Computed values

With DFT-PBE, we obtain for Cd_i (q = 0) in CdZnSSe [P3m1] (under +1% of biaxial strain in the (0001) plane (on the ordered crystal's own axes), 36-atom cell) a calculated maximum gap around the Fermi energy of 0.640 eV and a calculated ε(lowest unoccupied) − ε(highest occupied) of 0.479 eV. When Cd0.5Zn0.5S0.5Se0.5 (wurtzite, P63mc) is measured, the band gap is 2.45 eV (film, 300 K, optical transmission).

With HSE06@PBE, we obtain for the (100) facet of SrCdSbF [P4/nmm] (4.4 Å film) a calculated energy band gap of 0.89 eV.

With DFT-r2SCAN, we obtain for the (11-20) facet of AgCoO2 [R-3m] (5.7 Å film) a valence band maximum below the vacuum level of 4.79 eV.

With MACE-MPA-0 (machine-learned potential), we obtain for a vanadium substitutional on Ti in TiAsCl [P3m1] (under -1% of biaxial strain in the (0001) plane, 1 in 9) (remark: doubtful: it includes the strain energy of another functional's geometry) an energy of substitution of 0.97 eV.